Computed values

PET-MAD-S 1.6 (machine-learned potential) gives MnP-type PdSi [Pnma] an atomic volume of 14.7 Å3/atom. In the lab, it shows a volume of 14.51 Å³/atom (diffraction).

DFT-PBEsol gives ordered RbAu3PI0.5Br0.5 [P3m1] (1/1 superlattice) an atomic volume of 29.7 Å3/atom.

r2SCAN+D3(BJ) predicts that CuLiAg2Ti4 [P4mm] (1/1 superlattice) has an atomic volume of 16.0 Å3/atom.

DFT-r2SCAN gives AlInGa2Sb4 [P2221] (2 + 2 superlattice) an atomic volume of 24.5 Å3/atom.

DFT-PBE gives VTaCN [P3m1] an atomic volume of 10.2 Å3/atom.

MACE-MPA-0 (machine-learned potential) gives NbTaCN [Pm] an atomic volume of 11.3 Å3/atom.

DFT-PBEsol gives ordered LaBr1.5Cl1.5 [P-6] (1/1 superlattice) an atomic volume of 27.8 Å3/atom.

DFT-r2SCAN predicts that ScAu3 [P63/mmc] has an atomic volume of 18.1 Å3/atom.